DFT results

crystal, space group, expt., theory, V/N [Å³/atom]
CdCaCs₂H₆, Fm3̄m, -, PBE0, 17.6
ZrCuSiAs-type FeSrAsF, -, -, DFT (r2SCAN), 18.4
CsNa2Zn3Sb3, P-6m2, -, HSEsol, 29.6
TlAuSe, Cmcm, -, vdW-DF-cx, 27.6
ScCuS₂, R3̄m, ScCuS2 (P3m1): volume = 18.40 Å³/atom (diffraction), r2SCAN+rVV10, 21.4
Ga₄AuCuLa₂, Amm2, -, r2SCAN+rVV10, 20.9
CoReSi, Imma, -, DFT (r2SCAN), 11.6
CuBS₂, Pna2₁, -, DFT (r2SCAN), 14.1
IrCa₂O₄, Pbam, IrCa2O4 (P-62m): volume = 11.70 Å³/atom (diffraction), DFT (r2SCAN), 12.4
NaKRbSb, P3̄m1, -, HSEsol, 38.3
B1 yttrium monotelluride, -, volume = 28.57 Å³/atom (diffraction), DFT-PBE, 29.3
Ni2SeBr2, P-3m1, -, r2SCAN+rVV10, 20.2
LiSmSe2, I41/amd, -, DFT-PBE, 24.7
Pd₂RhTi₃Si₃, Amm2, -, DFT (r2SCAN), 14.6
tungsten oxytetrafluoride, P1̄, WOF4 (C2/m): volume = 14.86 Å³/atom (diffraction), r2SCAN+D4, 14.5
TlNa₃K₂O₄, Ibam, -, DFT (r2SCAN), 19.8